Computed values

compound; symmetry; case; theory; remark; result; lab value
HfTi2V2N5; R-3m; -1.6% uniaxial strain along [0001]; PBEsol; -; "mean density of states in a window of roughly ±0.2 eV centred on EF 0.498 states/eV per atom; strain energy 2.754 meV atom⁻¹; σ_uniaxial (tensile > 0) -5.777 GPa"; -
Eu3Pd4Ge4; I-43m; -; PBE+U; -; formation energy -0.67 eV/atom; -
β-WB; Cmcm; -; PBE; -; "mean density of states in a window of roughly ±0.2 eV centred on EF 0.399 states/eV per atom; average Fermi velocity 6.666 10⁵ m/s"; -
T1-phase NaNbO3; Cmcm; -4.5% biaxial strain in the (001) plane; PBE; -; me* 0.43 m₀; -
SiC3; P-4m2; -; PBEsol; -; low-frequency dielectric constant 8.8; -
Sr2TiSnO6; Pmm2; -; PBE; -; formation energy -2.64 eV/atom; -
SiC; P-6m2; -; RPBE; -; "mean density of states in a window of roughly ±0.2 eV centred on EF 0.288 states/eV per atom; average Fermi velocity 10.79 10⁵ m/s; energy relative to the P3m1 phase 1298 meV atom⁻¹"; -
Cu2NiSn; F-43m; at 15 GPa; PET-OMat-S (machine-learned potential); -; volume 12.6 Å³/atom; Cu2NiSn (Fm-3m) at ambient pressure: volume = 13.26 Å³/atom (diffraction)
LiCoGa2; Fm-3m; -; LDA; -; volume 11.7 Å³/atom; -
ReSSe; R3m; on the lattice of WSSe; PBE+D3(BJ); -; "average nearest-neighbour interatomic distance 2.439 Å; average distance from the Re site to its 6 nearest neighbors 2.471 Å"; -
ordered Hg0.5Zn0.5S0.75Se0.25; P3m1; +2.4% biaxial strain in the (11-20) plane; PET-OMat-S (machine-learned potential); -; volume 24.9 Å³/atom; -
MoSi2-type Au2Al; I4/mmm; -; r²SCAN; -; volume 16.4 Å³/atom; -
ZrTi6PtSi8; Pm; +2.25% uniaxial strain along [001]; PBEsol; -; volume 15.0 Å³/atom; -
TiTa5C6; P-3m1; -; PBE; -; "mass per unit volume 12.84 g/cm³; average nearest-neighbour interatomic distance 2.224 Å; lattice constant a 3.152 Å; unit-cell parameter c 15.40 Å; average distance from the Ti site to its 6 nearest neighbors 2.207 Å"; -
marcasite FeS2; -; +2% biaxial strain in the (001) plane, other dimensions held; GW (G₀W₀@PBE); -; computed Eg 0.64 eV; -
MnIrIn2; Fm-3m; at 3 GPa; PBE; doubtful; "mean density of states in a window of roughly ±0.2 eV centred on EF 0.603 states/eV per atom; spin polarization near the Fermi level -33.88 %"; -